GaScAlBN4 (space group Aem2) was studied in PBE, where its ρ$_{calc}$ equals 4.224 g/cm^3, its mean NN distance equals 1.754 angstrom, its cell length a equals 6.462 angstrom, its lattice parameter b equals 6.466 angstrom, its c-axis length equals 7.845 angstrom and its average distance d$_{avg}$ from Al to the 4 nearest atoms equals 1.911 angstrom.

HgMg3Zn2S4Se2 (space group Cm) was studied in r2SCAN, where its ρ$_{calc}$ equals 4.118 g/cm^3, its mean NN distance equals 2.428 angstrom, its cell length a equals 21.13 angstrom, its lattice parameter b equals 4.015 angstrom, its c-axis length equals 6.563 angstrom and its β (conventional cell) equals 90.07 deg.

Within PBEsol, HgPbS$_{2}$ (space group #123) is found to have a ρ$_{calc}$ of 8.528 g/cm^3, a mean NN distance of 2.832 angstrom, an average distance d$_{avg}$ from Pb to the 6 nearest atoms of 2.843 angstrom and an average distance d$_{avg}$ from Hg to the 6 nearest atoms of 2.843 angstrom.

Within PBE, thortveitite-type Y$_{2}$Si$_{2}$O$_{7}$ is found to have a ρ$_{calc}$ of 3.920 g/cm^3, a mean NN distance of 1.756 angstrom, a cell length a of 6.914 angstrom, a lattice parameter b of 9.063 angstrom, a c-axis length of 4.782 angstrom and a β (conventional cell) of 102.0 deg. In the lab, it shows a density of 4.05 g/cm³ (keiviite, monoclinic, thortveitite group) and a = 6.873, b = 8.97, c = 4.718 Å (298 K, on the paper's own axes).